Computed values

[PBEsol] Zr7TaC4 in P3m1: bulk modulus = 129 GPa
[HISS] Pd2SnSe3 in P-3m1, (0001) surface, 15.0 Å film: calculated band gap = 0.00 eV
[PET-OMat-S (machine-learned potential)] CoPt2Ni in I4/mmm: volume = 13.4 Å³/atom
[r²SCAN+rVV10] Na4BrI3 in Pm-3m, neutral bromine monovacancy (V_Br), 32-atom supercell, elemental reference states (remark: doubtful: it includes the strain energy of another functional's geometry): formation energy = 4.63 eV
[SOGGA11] Ta3W3B4 in C2, neutral boron monovacancy (V_B) (site 2 of 3), calculated in a cell of 30 atoms: density of states within about 0.4 eV of the Fermi level = 0.301 states/eV per atom
[r²SCAN+SOC] Zr3N2 in Immm: density of states within about 0.2 eV of the Fermi level = 0.400 states/eV per atom
[PBEsol] chromium monosilicide in P4/nmm, (100)-oriented surface, 10.5 Å slab: surface energy = 2.93 J/m2
[HSE06] V4C3 in Cmmm, neutral vanadium monovacancy (v_V) (5-fold site), calculated in a cell of 28 atoms: density of states within about 0.4 eV of the Fermi level = 0.389 states/eV per atom
[r²SCAN+rVV10] Zr2TiGeO8 in P2, antimony substituting for germanium (Sb_Ge), 1 of 4 replaced: calculated widest gap near the Fermi level = 3.130 eV, calculated gap between filled and empty levels = 0.329 eV
[PBEsol] PtAu3B4 in C222: density of states within about 0.4 eV of the Fermi level = 0.268 states/eV per atom
[r²SCAN+D3(BJ)] Sr3CaS2Cl4 in Pm: volume = 28.6 Å³/atom
[HSE06+D3(BJ)] AgNCO in Cmcm, chlorine substituting for oxygen (Cl_O), doped with 8.33% chlorine: calculated widest gap near the Fermi level = 2.730 eV, calculated gap between filled and empty levels = 0.167 eV, largest spin moment on one atom = 0.211 μB [observed: undoped AgNCO (Cmcm): optical gap = 4.0 eV (optical)]
[HSE06] Ge7Si in P21/m, neutral Si-on-Ge antisite (site 5 of 7), 64-atom cell: calculated widest gap near the Fermi level = 0.564 eV, calculated gap between filled and empty levels = 0.564 eV
[r2SCAN] ZrRh2 in Pnma, (100)-oriented surface, 5.5 Å slab (remark: doubtful: it includes the strain energy of another functional's geometry): surface energy = 2.17 J/m2
[PBEsol] Mg3PdAu in Cmcm, (010)-oriented surface, 7.9 Å slab: surface energy = 0.75 J/m2
[WC] CuAgMnSiS4 in I-4: magnetic moment = 0.62 μB/atom
[HSE06] Ta2MoSi2C5 in P3m1: density of states within about 0.4 eV of the Fermi level = 0.337 states/eV per atom
[PET-OMAD-S+D3(BJ) (machine-learned potential)] Ag2HgGeTe4 in I-42m: shear modulus (Hill average) = 13.43 GPa, Young's modulus (Hill average) = 37.03 GPa, elastic constant C11 = 61.48 GPa, elastic constant C12 = 45.14 GPa, elastic constant C13 = 45.84 GPa, elastic constant C33 = 59.97 GPa
[r2SCAN] Li4Si2Se3S3 in P1: shear modulus (Hill average) = 15.77 GPa, Young's modulus (Hill average) = 41.22 GPa, highest zone-centre vibration of the computed cell = 560.4 cm⁻¹, energy of mixing from Li2SiS3 and Li2SiSe3 in the Cmc21 structure = 7.209 meV/atom, Poisson's ratio (Hill average) = 0.307, longitudinal speed of sound in a polycrystal = 4.576 km/s
[OFR2] Ta4Cr3 in Cmmm: density of states within about 0.4 eV of the Fermi level = 0.839 states/eV per atom
[HISS] In6GaN7 in R-3: calculated widest gap near the Fermi level = 2.190 eV, calculated gap between filled and empty levels = 2.190 eV
[r²SCAN+D3(BJ)] HfPt4S4Se6 in C2/m: lattice constant a = 21.68 Å, lattice constant b = 3.658 Å, lattice constant c = 8.411 Å, density = 8.134 g/cm³, mean distance to the nearest neighbour = 2.476 Å, β of the conventional cell = 107.2 °
[AM05] A15 niobium-germanium in Pm-3n, iron substituting for germanium (Fe_Ge), 1 of 8 replaced (remark: doubtful: it includes the strain energy of another functional's geometry): substitution energy = 1.19 eV
[HSE06] RhPtCu2 in P4/mmm: density of states within about 0.4 eV of the Fermi level = 0.898 states/eV per atom